{"formula": "NbMoN₂", "sg": "#26", "xc": "DFT (PBEsol)", "θ_D from elastic constants [K]": 738.2}
{"formula": "MgLa₂SiO₆", "sg": "#148", "xc": "LDA+U", "θ_D from elastic constants [K]": 414.6}
{"formula": "YO2", "sg": "C2/m", "xc": "DFT (PBEsol)", "θ_D from elastic constants [K]": 455.0}
{"formula": "Na₂CdSiSe₄", "sg": "#82", "xc": "DFT (PBEsol)", "θ_D from elastic constants [K]": 143.7}
{"formula": "Ni₂PdSn", "sg": "#123", "xc": "PET-OMat-S (machine-learned potential)", "θ_D from elastic constants [K]": 346.4}
{"formula": "CoAgSn₂", "sg": "#164", "xc": "DFT (PBEsol)", "θ_D from elastic constants [K]": 262.4}
{"formula": "Sr₃In₂SnGe", "sg": "#44", "xc": "HSE06 hybrid DFT", "θ_D from elastic constants [K]": 232.8}
{"formula": "MgScNi", "sg": "#107", "xc": "DFT (PBEsol)", "θ_D from elastic constants [K]": 379.8}
{"formula": "Sc₂Co₃Ir₃B₄", "sg": "#65", "xc": "PET-OMat-S (machine-learned potential)", "θ_D from elastic constants [K]": 473.0}
{"formula": "Rb₂ZnSe₂", "sg": "#72", "xc": "MACE-MPA-0+D3(BJ) (machine-learned potential)", "θ_D from elastic constants [K]": 138.5}
{"formula": "AuBiOS", "sg": "#67", "xc": "DFT (PBEsol)", "θ_D from elastic constants [K]": 210.5}
{"formula": "NiIr₂", "sg": "#164", "xc": "DFT (PBEsol)", "θ_D from elastic constants [K]": 437.0}
{"formula": "Al₂Te₄Se", "sg": "#87", "xc": "PET-OMAD-S (machine-learned potential)", "θ_D from elastic constants [K]": 215.9}
{"formula": "AuGeTe₄", "sg": "#12", "xc": "DFT (PBEsol)", "θ_D from elastic constants [K]": 181.1}
{"formula": "CdZn4SeTe4", "sg": "R3m", "xc": "DFT (PBEsol)", "θ_D from elastic constants [K]": 212.6}
{"formula": "ZrMoNiSi₃", "sg": "#38", "xc": "DFT (PBEsol)", "θ_D from elastic constants [K]": 480.4}
{"formula": "SrMgAsBr", "sg": "#129", "xc": "DFT (PBEsol)", "θ_D from elastic constants [K]": 216.8}
{"formula": "CsScSeTe", "sg": "R3m", "xc": "DFT (PBEsol)", "θ_D from elastic constants [K]": 210.1}
{"formula": "MoSn₃S₆Se₂", "sg": "#12", "xc": "DFT (PBEsol)", "θ_D from elastic constants [K]": 243.7}
{"formula": "Na₂CaSnBr₆", "sg": "#146", "xc": "DFT (PBEsol)", "θ_D from elastic constants [K]": 150.9}
{"formula": "Mn₂OsSn", "sg": "#216", "xc": "DFT (PBEsol)", "remark": "doubtful", "θ_D from elastic constants [K]": 376.7}
{"formula": "GaGeIO6", "sg": "P312", "xc": "DFT (PBEsol)", "θ_D from elastic constants [K]": 408.9}
{"formula": "ordered Ba₀.₅Ca₀.₅PdO₃", "sg": "#38", "xc": "DFT (PBEsol)", "θ_D from elastic constants [K]": 445.0}
{"formula": "ZrInGa2", "sg": "I-4m2", "xc": "HSE06 hybrid DFT", "θ_D from elastic constants [K]": 376.5}
{"formula": "Rb₂MnI₄", "sg": "#139", "xc": "MACE-MPA-0 (machine-learned potential)", "θ_D from elastic constants [K]": 134.2}
{"formula": "ordered Na₁.₅Li₀.₅BF₅", "sg": "#12", "xc": "DFT (PBEsol)", "θ_D from elastic constants [K]": 361.4}
{"formula": "Cu₂ZnSnSe₃Te", "sg": "#8", "xc": "DFT (PBEsol)", "θ_D from elastic constants [K]": 235.4}
{"formula": "V₂W", "sg": "#12", "xc": "r2SCAN meta-GGA", "θ_D from elastic constants [K]": 303.6}
{"formula": "WPdNi", "sg": "#63", "xc": "DFT (PBEsol)", "θ_D from elastic constants [K]": 378.0}
{"formula": "NaAlSnPbO₆", "sg": "#146", "xc": "DFT (PBEsol)", "θ_D from elastic constants [K]": 473.1}
{"formula": "RbTlBa₂Cl₆", "sg": "#146", "xc": "DFT (PBEsol)", "θ_D from elastic constants [K]": 120.7}
{"formula": "SrSi2", "sg": "P63/mmc", "xc": "PET-OMat-S (machine-learned potential)", "θ_D from elastic constants [K]": 333.0, "observed": "SrSi2 (P4332): Debye temperature = 380 K (polycrystal, from elastic constants, quoted from Hashimoto et al.)"}